First-principles data

## CdZnSSe (Pmn21), (100) surface, 14.2 Å film
HSE06 results
calculated direct band gap: 2.613 eV
experiment: Cd0.5Zn0.5S0.5Se0.5 (wurtzite, P63mc): band gap = 2.43 eV (film, 300 K, optical transmission)

## hexagonal Zn6TaTi2 (P6/mmm), neutral tantalum-on-zinc antisite (Ta_Zn), 27-atom supercell, referenced to the pure elements
r2SCAN+SOC results
ΔEf: 1.6 eV

## D019 trititanium aluminide, (10-10) surface, 19.7-Å-thick slab
rVV10 results
work function Φ: 3.7 eV

## monoclinic Al2In3N3As2 (Cm), neutral vacancy on the indium sublattice (V_In) (site 1 of 3), 30 atoms per supercell
PBEsol results
density of states N(E) averaged over approximately EF ± 0.4 eV: 0.217 states/eV per atom

## LaAlO3 (Imma)
r2SCAN results
average volume per atom: 11 A^3/atom
experiment: LaAlO3 (Pm-3m): volume = 11.11 Å³/atom (diffraction)

## TiSn4S5Se5 (Cm)
HSE03 results
effective mass of electrons: 1.57 m_0

## hexagonal Al3Co (P63/mmc)
BEEF-vdW results
K0: 127 GPa

## orthorhombic Pd4NiIr (Amm2)
PET-OMat-S (machine-learned potential) results
S-wave velocity of the polycrystalline material: 1.947 km/s
θD from elastic constants: 268.2 K